Calculated properties

Zr₃NiCu₂Al₃ in P6̄2m by r2SCAN meta-GGA => volume 16.3 Å³ per atom
CdHg₂S₃ in Imm2 by MACE-MPA-0 (machine-learned potential) => volume 26.9 Å³ per atom
NiAu2Zn in P4mm by DFT (PBEsol) => volume 14.3 Å³ per atom
Cr₂TaNbC₄ in R3̄m by SevenNet-0 (machine-learned potential) => volume 10.1 Å³ per atom
Sr₃NiAu in C2/m by DFT (PBEsol) => volume 32.7 Å³ per atom
LuY2Fe3Co6 in R-3m by DFT (PBEsol) => volume 13.9 Å³ per atom
GeCr₂VSe₂S₄ in P1 by DFT (PBEsol) => volume 17.9 Å³ per atom
PtGaS in P21 by r2SCAN meta-GGA => volume 17.3 Å³ per atom
Y₆Co₃Pd₂AuC₃ in C2/m by PET-OMat-S (machine-learned potential) => volume 17.9 Å³ per atom
SrLa₄ in I4/mmm by PET-OMat-S (machine-learned potential) => volume 39.9 Å³ per atom
CrCoPt₂ in P4/mmm by r2SCAN meta-GGA (remark: doubtful: the cell isn't fully relaxed) => volume 13.9 Å³ per atom [measured: volume 13.66 Å³/atom (diffraction)]
CaZr₂Ir₂ in Fmmm by r2SCAN meta-GGA (remark: doubtful) => volume 22.5 Å³ per atom